We ran r2SCAN+U ΔSCF, scaled to measurement on Gd2B4O9 in P-1 and found that its estimated energy of Ce³⁺'s lowest 4f-5d absorption is 4.06 eV.

When Sr3Lu4O9 in R3 (site: Sr1) is calculated with r2SCAN+U ΔSCF, scaled to measurement, the estimated energy of Ce³⁺'s lowest 4f-5d absorption is 2.74 eV.

When Ca4F5N in P2/m is calculated with PBEsol ΔSCF, scaled to measurement, the estimated energy of Ce³⁺'s lowest 4f-5d absorption is 2.84 eV.

When orthorhombic GdO3Sc is calculated with PBEsol ΔSCF, scaled to measurement, the estimated energy of Ce³⁺'s lowest 4f-5d absorption is 3.54 eV.

When LaN4PZn2 in I-42m is calculated with r2SCAN+U ΔSCF, scaled to measurement, the estimated energy of Ce³⁺'s lowest 4f-5d absorption is 2.85 eV.

We ran r2SCAN+U ΔSCF, scaled to measurement on Rb2KGdI6 in C2 and found that its estimated energy of Ce³⁺'s lowest 4f-5d absorption is 3.24 eV.

When YSeBr in Pmmn is calculated with r2SCAN+U ΔSCF, scaled to measurement, the estimated energy of Ce³⁺'s lowest 4f-5d absorption is 3.01 eV.

We ran PBEsol ΔSCF, scaled to measurement on M-type LuTaO4 in C2/c and found that its estimated energy of Ce³⁺'s lowest 4f-5d absorption is 3.06 eV.

We ran r2SCAN+U ΔSCF, scaled to measurement on LuYO2(O2) in Cm and found that its estimated energy of Ce³⁺'s lowest 4f-5d absorption is 2.91 eV.

When Na3GdI2Br4 in P21/c is calculated with r2SCAN+U ΔSCF, scaled to measurement, the estimated energy of Ce³⁺'s lowest 4f-5d absorption is 3.34 eV.

We ran r2SCAN+U ΔSCF, scaled to measurement on LuP3O9 in Cc and found that its estimated energy of Ce³⁺'s lowest 4f-5d absorption is 4.18 eV.

We ran PBEsol ΔSCF, scaled to measurement on GdI6Na3 in P21/c and found that its estimated energy of Ce³⁺'s lowest 4f-5d absorption is 3.31 eV.

When B4O11Sc2Sr2 in P-1 is calculated with r2SCAN+U ΔSCF, scaled to measurement, the estimated energy of Ce³⁺'s lowest 4f-5d absorption is 3.90 eV.

We ran r2SCAN+U ΔSCF, scaled to measurement on BaC2N2S2 in C2/c and found that its estimated energy of Ce³⁺'s lowest 4f-5d absorption is 3.31 eV.

We ran r2SCAN+U ΔSCF, scaled to measurement on O5SiSr3 in P4/ncc and found that its estimated energy of Ce³⁺'s lowest 4f-5d absorption is 2.95 eV.

When Br6GdKNa2 in R3 is calculated with PBEsol ΔSCF, scaled to measurement, the estimated energy of Ce³⁺'s lowest 4f-5d absorption is 3.64 eV.

We ran r2SCAN+U ΔSCF, scaled to measurement on stillwellite-type BBaO5P and found that its estimated energy of Ce³⁺'s lowest 4f-5d absorption is 4.47 eV.

When CLaN2O4SiY in P21/c (site: Y) is calculated with r2SCAN+U ΔSCF, scaled to measurement (remark: in a strongly distorted host), the estimated energy of Ce³⁺'s lowest 4f-5d absorption is 3.66 eV.

We ran PBEsol ΔSCF, scaled to measurement on BaLi2S2 in P-3m1 and found that its estimated energy of Ce³⁺'s lowest 4f-5d absorption is 2.94 eV.

We ran PBEsol ΔSCF, scaled to measurement on tetragonal CaO4W and found that its estimated energy of Ce³⁺'s lowest 4f-5d absorption is 3.35 eV.

We ran r2SCAN+U ΔSCF, scaled to measurement on Lu2O5Zr in C2/c and found that its estimated energy of Ce³⁺'s lowest 4f-5d absorption is 3.12 eV.

When Ca3Al2O6 in R-3m is calculated with PBEsol ΔSCF, scaled to measurement, the estimated energy of Ce³⁺'s lowest 4f-5d absorption is 2.94 eV.

We ran PBEsol ΔSCF, scaled to measurement on beta-O4SiSr2 and found that its estimated energy of Ce³⁺'s lowest 4f-5d absorption is 3.55 eV.

When LaP2S6Tl in P21/c is calculated with r2SCAN+U ΔSCF, scaled to measurement, the estimated energy of Ce³⁺'s lowest 4f-5d absorption is 3.38 eV.